Calculated properties

| formula | symmetry | functional | volume [Å^3/atom] | measured |
|---|---|---|---|---|
| orthorhombic B₄FeIr₂Rh₂Y₂ | No. 69 | r²SCAN | 13.1 | - |
| tetragonal Mg₅Y₄Zr | No. 123 | r²SCAN | 26.6 | - |
| orthorhombic Au₆LaPd₆ | No. 71 | r²SCAN | 17.9 | - |
| Li2SrP2O7 | R32 | r²SCAN | 14.2 | - |
| cubic CoLa₃Sn | No. 221 | r²SCAN | 29.5 | - |
| triclinic PdC₁₀N₂H₁₀Cl₂ | No. 2 | r²SCAN+rVV10 | 10.9 | volume = 11.40 Å³/atom (150 K, diffraction) |
| rhombohedral Ga₄Ni₂RuSr | No. 166 | r²SCAN | 17.0 | - |
| NaSn2(PO4)3 | R-3c | r²SCAN | 13.4 | - |